Simulation summary

PBE run on NaGeNO (Pca2₁), [001]–[010] shear strain: +1.5% finished: calculated energy band gap = 3.0 eV
LDA (VWN) run on TaSTe (R3m) finished: calculated energy band gap = 0.0 eV
PBE run on Zn2AsI (R3m), at 2 GPa finished: calculated energy band gap = 0.3 eV
r2SCAN run on Cu₂CdSnO₄ (C2/m), (001)-plane biaxial strain: +0.75% finished: calculated energy band gap = 0.4 eV
PW91 run on NbNi₉Al₂ (P4/mmm), uniaxially strained by +1.5% along [100] finished: calculated energy band gap = 0.0 eV
PBE run on K₂TeCl₆ (Fm3̄m), at the lattice parameters of Tl₂TeCl₆ finished: calculated energy band gap = 2.2 eV
HSE06 run on In2GaAlP4 (Pmm2) finished: calculated energy band gap = 2.2 eV; vs lab value: Al0.25Ga0.25In0.5P (alloy, F-43m): band gap 2.25 eV (disordered alloy, at direct-indirect crossover composition)
PBE+SOC run on tetra-auricupride (AuCu), (001)-plane biaxial strain: +0.5% finished: calculated energy band gap = 0.0 eV
HSE06 run on SnPb₃SSe₂Te (Pmm2) (remark: doubtful: the step to a band edge, which was taken from another method's bands, may not hold here) finished: calculated energy band gap = 0.0 eV
PBEsol run on InGaO₃ (R3c) finished: calculated energy band gap = 1.7 eV; vs lab value: InGaO3 (β-Ga2O3 type, C2/m): band gap 3.3 eV (approximate)
r2SCAN run on GeSi2N4 (P21/m) finished: calculated energy band gap = 4.3 eV
GW (G0W0@PBE) run on WMoSe2Te2 (P3m1), at 3 GPa (remark: doubtful) finished: calculated energy band gap = 0.7 eV
r2SCAN run on NbWO₅ (I4mm), under 2 GPa pressure finished: calculated energy band gap = 0.0 eV
r2SCAN+D3(BJ)-ATM run on Ga₈Se₅S₃ (P3m1), (0001)-plane biaxial strain: -1% finished: calculated energy band gap = 1.7 eV
HSE06 run on 15R-SiC (R3m), -1% biaxial strain in the (0001) plane finished: calculated energy band gap = 2.8 eV; vs lab value: unstrained SiC (15R, R3m): band gap 3.0 eV (indirect)
HSE06 run on GeSe, 2D sheet finished: calculated energy band gap = 1.6 eV
HSE06@PBE run on pyrite-type PtP₂ (Pa3̄), (001)-plane biaxial strain: +1.5% (remark: doubtful: the step to a band edge, which was taken from another method's bands, may not hold here) finished: calculated energy band gap = 1.6 eV
r2SCAN run on PbFCl-type BaFBr finished: calculated energy band gap = 5.3 eV; vs lab value: optical gap 7.6 eV (excitation spectrum threshold)
PBE+D3(BJ) run on TaNb₃S₈ (P2/m), (001)-plane biaxial strain: +2% finished: calculated energy band gap = 0.0 eV
HSE06 run on Bi₂SbS₃ (P3m1) finished: calculated energy band gap = 0.0 eV
GW (G0W0@PBE) run on AlGaSb2 (P3m1) finished: calculated energy band gap = 0.8 eV
PBE run on FePt2Ni9 (P4/mmm), +3% biaxial strain in the (110) plane finished: calculated energy band gap = 0.0 eV
PBE run on LaMnSi (P4/nmm), ferromagnetic finished: calculated energy band gap = 0.0 eV
PBEsol run on GeSi₄C₅ (P3m1), at the lattice parameters of SnSi₄C₅ finished: calculated energy band gap = 1.5 eV
HSE06 run on Zr2HfO6 (I4/mmm), at 6 GPa finished: calculated energy band gap = 5.1 eV
HSE06 run on pucherite (BiVO₄) finished: calculated energy band gap = 3.8 eV
r2SCAN run on AlIn₃As₄ (Cm) finished: calculated energy band gap = 0.6 eV
GLLB-SC run on HfZr₃O₈ (Amm2) finished: calculated energy band gap = 7.2 eV
LDA run on MgRu₆As₂P₂ (Amm2) finished: calculated energy band gap = 0.0 eV
HSE06 run on YAlN₂ (P3̄m1) (remark: doubtful: the step to a band edge, which was taken from another method's bands, may not hold here) finished: calculated energy band gap = 1.0 eV
PBE run on HfZrSi4N8 (Pm) finished: calculated energy band gap = 2.3 eV
PBEsol run on NiSi₂ (Fm3̄m), uniaxially strained by -1% along [111] finished: calculated energy band gap = 0.0 eV